Simulation summary

crystal  symmetry  system  method  remark  result  experiment
Fe<sub>2</sub>RuB<sub>3</sub>  R32, rhombohedral  -  r2SCAN meta-GGA  -  DOS near E<sub>F</sub> (about ±0.2 eV) 0.359 states/eV per atom; arithmetic mean of the Voigt and Reuss shear moduli 181.1 GPa; Young's modulus (Voigt–Reuss–Hill average) 454.2 GPa; second-order elastic constant C<sub>11</sub> 495.6 GPa; second-order elastic constant C<sub>12</sub> 182.5 GPa; second-order elastic constant C<sub>13</sub> 190.7 GPa  -
CaFeSi<sub>2</sub>  Cmcm, orthorhombic  at a pressure of 7.5 GPa  mTASK  -  DOS near E<sub>F</sub> (about ±0.2 eV) 0.408 states/eV per atom; max. atomic spin moment m<sub>s</sub> 2.172 μ_B  -
Ta<sub>2</sub>FeIr<sub>3</sub>  Cmmm, orthorhombic  in the unit cell of V<sub>2</sub>FeIr<sub>3</sub>  r2SCAN meta-GGA  -  DOS near E<sub>F</sub> (about ±0.2 eV) 0.402 states/eV per atom; arithmetic mean of the Voigt and Reuss shear moduli 202.9 GPa; Young's modulus (Voigt–Reuss–Hill average) 527.2 GPa; Poisson's ratio (Voigt–Reuss–Hill average) 0.299; longitudinal wave velocity of the polycrystalline aggregate 5.894 km/s; shear sound speed (polycrystalline) 3.156 km/s  -
URuSb<sub>2</sub>  P4/nmm, tetragonal  -  GGA-PBEsol  -  DOS near E<sub>F</sub> (about ±0.2 eV) 1.564 states/eV per atom; spin polarisation near the Fermi level 60.51 %; max. atomic spin moment m<sub>s</sub> 1.219 μ_B  -
Pd3Co2  Cmmm  -  PBEsol+SOC  -  DOS near E<sub>F</sub> (about ±0.2 eV) 1.038 states/eV per atom; max. atomic spin moment m<sub>s</sub> 1.930 μ_B; largest single-atom μ<sub>orb</sub> (magnitude) 0.088 μ_B  -
RuAgCu<sub>2</sub>  P2/m, monoclinic  -  PBEsol+SOC  -  DOS near E<sub>F</sub> (about ±0.2 eV) 0.448 states/eV per atom  -
Ru2AgCu5  P3m1  +1.5% uniaxial strain along [0001]  vdW-DF-cx  -  DOS near E<sub>F</sub> (about ±0.2 eV) 0.805 states/eV per atom  -
PtTe  R-3m  +0.75% shear strain between [11-20] and [1-100]  rev-vdW-DF2  -  DOS near E<sub>F</sub> (about ±0.2 eV) 0.482 states/eV per atom; average Fermi velocity 7.886 10⁵ m/s; strain energy 0.150 meV atom⁻¹; τ 0.274 GPa  -
Ta<sub>2</sub>IrO<sub>6</sub>  P-3m1, trigonal  in the unit cell of Ru<sub>2</sub>IrO<sub>6</sub>  HSE06 hybrid DFT  -  DOS near E<sub>F</sub> (about ±0.2 eV) 0.347 states/eV per atom  -
Pt<sub>2</sub>ZnGe<sub>2</sub>  P-3m1, trigonal  at a pressure of 6 GPa  HSE06 hybrid DFT  -  DOS near E<sub>F</sub> (about ±0.2 eV) 0.221 states/eV per atom  -
CrCo3  P63/mmc  -  r²SCAN+SOC  -  DOS near E<sub>F</sub> (about ±0.2 eV) 1.164 states/eV per atom  -
CoNi  Pmma, orthorhombic  -  HSE06 hybrid DFT  -  DOS near E<sub>F</sub> (about ±0.2 eV) 0.408 states/eV per atom; spin polarisation near the Fermi level -51.17 %; max. atomic spin moment m<sub>s</sub> 2.158 μ_B  CoNi (alloy, Fm-3m): ordered moment = 1.8 μB (for Co, neutron diffuse scattering)
TiNi<sub>3</sub>  Pmmn, orthorhombic  -  GGA-PBEsol  doubtful: the average over energy may be far from the value at the Fermi level itself, and can even change the other way  DOS near E<sub>F</sub> (about ±0.2 eV) 0.495 states/eV per atom  -
Pt<sub>4</sub>GeTe<sub>5</sub>  R-3m, rhombohedral  -  r²SCAN+SOC  -  DOS near E<sub>F</sub> (about ±0.2 eV) 0.471 states/eV per atom  -
Sr2Zn3Cd5  P-4m2  -  LAK  -  DOS near E<sub>F</sub> (about ±0.2 eV) 0.493 states/eV per atom  -
Ni<sub>3</sub>Ga  I4/mmm, tetragonal  uniaxial strain ε = -0.75% along [110]  GGA-PBEsol  doubtful: the average over energy may be far from the value at the Fermi level itself, and can even change the other way  DOS near E<sub>F</sub> (about ±0.2 eV) 1.308 states/eV per atom  -
IrMn<sub>7</sub>  Fm-3m, cubic  uniaxial strain ε = -0.5% along [001]  r2SCAN meta-GGA  -  DOS near E<sub>F</sub> (about ±0.2 eV) 0.728 states/eV per atom; spin polarisation near the Fermi level -44.03 %; max. atomic spin moment m<sub>s</sub> 3.801 μ_B  -
PtPd<sub>2</sub>Al  Fmmm, orthorhombic  -  HSE06 hybrid DFT  -  DOS near E<sub>F</sub> (about ±0.2 eV) 0.322 states/eV per atom  -
LaIrCoO6  P312  at 8 GPa  BLYP  -  DOS near E<sub>F</sub> (about ±0.2 eV) 0.523 states/eV per atom; spin polarisation near the Fermi level 8.25 %; max. atomic spin moment m<sub>s</sub> 0.982 μ_B  -
Sc<sub>4</sub>In<sub>3</sub>Te  Cmmm, orthorhombic  in the unit cell of Sc<sub>4</sub>Bi<sub>3</sub>Te  AM05  -  DOS near E<sub>F</sub> (about ±0.2 eV) 0.826 states/eV per atom  -
Mn3CoSn4  P4/mmm  -  MS0  -  DOS near E<sub>F</sub> (about ±0.2 eV) 0.602 states/eV per atom; spin polarisation near the Fermi level -31.00 %; max. atomic spin moment m<sub>s</sub> 3.904 μ_B  -
Ti<sub>2</sub>InN MAX phase  -  (0001) biaxial strain, ε = +3%  DFT-LDA  -  DOS near E<sub>F</sub> (about ±0.2 eV) 0.582 states/eV per atom  -
Cr<sub>6</sub>WSi  Pm-3, cubic  -  r²SCAN+rVV10  -  DOS near E<sub>F</sub> (about ±0.2 eV) 0.881 states/eV per atom  -
Pt<sub>5</sub>CuP  P4/mmm, tetragonal  (001) biaxial strain, ε = -1.5%  GGA-PBEsol  -  DOS near E<sub>F</sub> (about ±0.2 eV) 0.715 states/eV per atom; strain energy 7.239 meV atom⁻¹; avg. in-plane stress (+ = tension) -5.596 GPa  -